Q: What does hybrid DFT (HSE06) give for hexagonal CoNiCu2 (P-6m2, #187) (remark: doubtful: the cells may be in different spin or electronic states, so their differences needn't come from the stated change)?
A: The total magnetic moment per atom is 0.6 Bohr magnetons per atom.

Q: What does PBEsol+SOC give for rhombohedral FeCo4 (0001) (R-3m, #166) (4.0-Å-thick slab)?
A: The total magnetic moment per atom is 2.0 Bohr magnetons per atom.

Q: What does N12 give for triclinic CuMnGaSe3 (P1, #1)?
A: The total magnetic moment per atom is 0.8 Bohr magnetons per atom.

Task: estimate the v2-sregTM result for tetragonal TiCo2Sn (P4/mmm, #123).
Answer: total magnetic moment per atom 0.5 Bohr magnetons per atom
In the lab, TiCo2Sn (L2_1 Heusler, Fm-3m) shows a saturation moment per atom of 0.4925 μB (5 K, SQUID magnetometry).

Q: What does DFT (r2SCAN) give for monoclinic Ni8Cu3 (C2/m, #12)?
A: The total magnetic moment per atom is 0.4 Bohr magnetons per atom.

Task: estimate the hybrid DFT (HSE06) result for tetragonal Rh2CoAl3 (P4/mmm, #123).
Answer: total magnetic moment per atom 0.1 Bohr magnetons per atom

Q: What does r2SCAN+rVV10 give for orthorhombic CoPt5 (010) (Cmmm, #65) (17.4-Å-thick slab)?
A: The total magnetic moment per atom is 0.6 Bohr magnetons per atom.

Q: What does AM05 give for tetragonal K2NiCl4 (I4/mmm, #139)?
A: The total magnetic moment per atom is 0.1 Bohr magnetons per atom.